First-principles data

YCu2BS4 (I-42m) was studied in DFT-HSE06, where its theoretical least direct gap equals 0.96 eV.
Li$_{2}$MgGe (#225) was studied in DFT-r2SCAN, where its density equals 2.94 g/cm³, its cohesive energy equals 2.48 eV/atom and its states at Fermi level equals 0.17 per eV per atom.
Cr2(CN2)3 (C2/m) was studied in DFT-r2SCAN, where its net magnetic moment equals 0.00 μB per atom.
Experimentally, AgInTe2 (I-42d) has a smallest direct gap of 1.12 eV (300 K, absorption). AgInTe2 (I-42d) was studied in DFT-HSE06, where its theoretical least direct gap equals 0.95 eV.
Within r2SCAN+U, Ba$_{2}$MoO$_{4}$ (#139) is found to have a theoretical band gap of 1.35 eV.
Within r2SCANh, Li$_{2}$SrMgP$_{2}$ (#164) is found to have a theoretical band gap of 1.57 eV.
Within DFT-r2SCAN, Hf$_{2}$NiPt (#38) (remark: metallic, and in good metals electrons carry most of the heat) is found to have a Debye mean of the sound speeds of 2.11 km/s, a highest sound speed in any direction of 4.52 km/s, a lowest sound speed in any direction of 1.12 km/s, an acoustic impedance of a polycrystal of 60.0 MRayl and a least lattice thermal conductivity at 300 K by Cahill's model of 0.62 W/(m K).
When CaGeO3 (Pnma) is measured, the volume is 10.32 Å³/atom (diffraction). calcium metagermanate (#15) was studied in r2SCANh, where its volume equals 13.3 Å³ per atom.